Calculated properties

Calculations on WO2 (tungsten dioxide) (space group Fm-3m, #225) with SOGGA yield an electronic density of states near the Fermi level (within about 0.4 eV) of 1.218 states/eV per atom.

Calculations on GeO2 (space group Ama2) with PET-OMAD-S (machine-learned potential) yield a volume per atom of 16 Å³/atom. In the lab, GeO2 (P42/mnm) shows a volume of 9.22 Å³/atom (diffraction).

With DFT-PBEsol, we obtain for Sr3CaO4 (space group Cmmm) a calculated bandgap energy of 3.2 eV.

With optPBE-vdW, we obtain for Pt4NbV3 (space group I4/mmm) a heat of formation of -0.6 eV/atom.

With DFT (r2SCAN), we obtain for Al2AsIn4P5 (space group P3m1, #156) a calculated bandgap energy of 1.2 eV.

With r2SCAN+D3(BJ)-ATM, we obtain for Ca3O4Zn (space group Cmmm, #65) a lowest Γ-point phonon frequency excluding acoustic modes (imaginary reported as negative) of 13.29 cm-1, a mean electronic dielectric constant ε_∞ of 3.866 and a directionally averaged long-wavelength refractive index of 1.966.

Calculations on Ag (silver) ((111) biaxial strain, ε_∥ = +3%, ε_⊥ = 0) with DFT (r2SCAN) yield a calculated bandgap energy of 0.0 eV. Experimentally, unstrained Ag (Fm-3m) has a band gap of 0 eV (a metal, no gap).

With DFT (r2SCAN), we obtain for CoPd5 (space group P4/mmm, #123) (remark: not the ground state) a volume per atom of 14 Å³/atom.

With SCAN, we obtain for Ag2BaSe4Si (space group I-42m, #121) (remark: doubtful: it includes the strain energy of another functional's geometry) a heat of formation of -0.9 eV/atom.

With DFT-PBEsol, we obtain for Hg7S5Se2 (space group R3m, #160) (remark: doubtful) a κ_L along the c axis at 300 K of 0.910 W/mK.

Calculations on Ba4Cl5Sb (space group Immm, #71) with DFT-PBEsol (remark: doubtful) yield a hole eff. mass (directional harmonic avg.) of 0.553 m_e.

Calculations on Ca2PbSb2 (space group Immm, #71) with DFT-PBEsol yield an electronic density of states near the Fermi level (within about 0.2 eV) of 0.373 states/eV per atom, a Voigt–Reuss–Hill shear modulus of 23.44 GPa, a VRH-averaged elastic modulus E of 59.81 GPa, a ν_VRH of 0.276, a longitudinal wave velocity of the polycrystalline aggregate of 3.546 km/s and a transverse sound velocity v_t of the polycrystalline aggregate of 1.974 km/s.